DFT results

rhombohedral cesium trichlorogermanate | r2SCAN+rVV10 | volume: 30.8 Å³/atom
BaO4H2 (Pccn, orthorhombic) | r2SCAN | volume: 12.0 Å³/atom
Bi2In3 (P-3m1, trigonal) | r2SCAN+rVV10 | volume: 31.5 Å³/atom
SrSiN2 (Cmce, orthorhombic) | r2SCAN | volume: 13.7 Å³/atom; vs measured: SrSiN2 (P21/c): volume = 13.71 Å³/atom (150 K, diffraction)
InTeCl (indium telluride chloride) (Pnnm, orthorhombic) | HSE06+D3 | volume: 30.6 Å³/atom
chalcopyrite AgGaSe2 (I-42d) | r2SCAN+D4 | volume: 24.5 Å³/atom; vs measured: volume = 24.42 Å³/atom (diffraction)
PdNaKTe2 (Cmc21, orthorhombic), without spin polarization | r2SCAN | volume: 32.2 Å³/atom
LiBa2AgH6 (P4/mmm) | HSE06 | volume: 13.4 Å³/atom
HfMnB4 (P6/mmm) | r2SCAN | volume: 8.9 Å³/atom
SnKGeH (P3m1, trigonal) | HSE06 | volume: 25.4 Å³/atom
HfTiO4 (P2/c) | r2SCAN+rVV10 | volume: 10.4 Å³/atom
Tl3IBr2 (Cmcm, orthorhombic) | r2SCAN+rVV10 | volume: 34.7 Å³/atom
SrBa5C12O12N12 (R3, rhombohedral) | r2SCAN+rVV10 | volume: 13.5 Å³/atom
Zn2CdNi3 (R3m, rhombohedral) | r2SCAN | volume: 13.1 Å³/atom
NiScC (P42/mmc, tetragonal) | r2SCAN+rVV10 | volume: 12.9 Å³/atom
IrCaAs (P213, cubic) | r2SCAN | volume: 21.6 Å³/atom
SrCaInN (P4/nmm) | r2SCAN+rVV10 | volume: 23.2 Å³/atom
K2ZrF6 (dipotassium hexafluorozirconate) (C2/c, monoclinic) | r2SCAN | volume: 14.4 Å³/atom; vs measured: volume = 14.49 Å³/atom (295 K, diffraction)
MgTiNi2Bi2 (I-42d) | r2SCAN+rVV10 | volume: 18.8 Å³/atom
Na2Cs2H3F (P4/nmm, tetragonal) | r2SCAN+rVV10 | volume: 21.0 Å³/atom
AlVO4 (aluminium orthovanadate) (P2/c, monoclinic) | r2SCAN+rVV10 | volume: 9.0 Å³/atom
PbHgSiSe4 (I-4) | PBE | volume: 27.8 Å³/atom
Na2RbB3O6 (Cc, monoclinic) | r2SCAN | volume: 13.1 Å³/atom
Li3SbS3 (lithium thioantimonate(III)) (R3m, rhombohedral) | HSE06 | volume: 19.8 Å³/atom